Simulation summary

Q: What does HSE06, of the electrons alone, at long wavelengths give for triclinic potassium persulfate (P-1)?
A: The n_max − n_min is 0.090 and the refr. index is 1.450.
Experiment gives it a refractive index of 1.461 (triclinic, 293 K).

Q: What does DFT (r2SCAN) give for ellisite (Tl3AsS3)?
A: The mean atomic volume is 27.7 Å3/atom.
Experiment gives it a volume of 26.41 Å³/atom (diffraction).

Q: What does DFT (r2SCAN) give for tetragonal In8 La1 Pb2 Pd6 (I4/mmm)?
A: The net spin moment is 0.00 Bohr magnetons per atom.

Q: What does r²SCAN+D4 give for monoclinic Ge2 I4 Te3 (C2/m)?
A: The mean atomic volume is 36.9 Å3/atom.